Calculated properties

According to PBE, MgZrBi2 in R-3m, no. 166 (+1% uniaxial strain parallel to [0001]) has a density of states within about 0.2 eV of the Fermi energy of 0.462 states/eV per atom and an average Fermi velocity of 4.801 10⁵ m/s.

Experiment gives unstrained Mg (P63/mmc) a volume of 23.79 Å³/atom (diffraction). According to MACE-MPA-0 (machine-learned potential), hexagonal close-packed Mg (+2.25% uniaxial strain parallel to [11-20]) has an atomic volume of 23.0 Å3/atom.

At the PET-OMAD-S+D3(BJ) (machine-learned potential) level, Cd3AlGaSnO8 in Cm, no. 8 (-2% biaxial strain parallel to (010)) shows an energy difference ΔE with respect to the unstrained lattice of 6.943 meV per atom and an average in-plane stress (σ_xx + σ_yy)/2 (tensile > 0) of -4.417 GPa.

According to PET-OMat-S+D3(BJ) (machine-learned potential), Se3As2S11 in P-1 has a bulk elastic modulus of 22 GPa.

According to GFN1-xTB (tight binding), ordered Ge0.125Si0.875 in R3m, no. 160 (-1.5% uniaxial strain parallel to [0001]) has a computed energy band gap of 0.22 eV.

At the PBE+D3(BJ) level, Bi in P4/nmm, no. 129 shows an average Fermi velocity of 11.20 10⁵ m/s.

According to PBEsol, CsLuS2 in R-3m, no. 166 (remark: without LO-TO splitting) has a highest Γ-point phonon frequency of 279 1/cm.

At the PBE level, AlGa2N3 in P-3m1, no. 164 (using the AlSc2N3 cell parameters) shows a C13 of -2.78 GPa, a C33 of 380.6 GPa, a C44 of 56.33 GPa, an isotropic Poisson ratio (VRH) of 0.264, a polycrystalline longitudinal elastic wave velocity v_l of 6.262 km s⁻¹ and a polycrystalline transverse sound velocity of 3.546 km s⁻¹.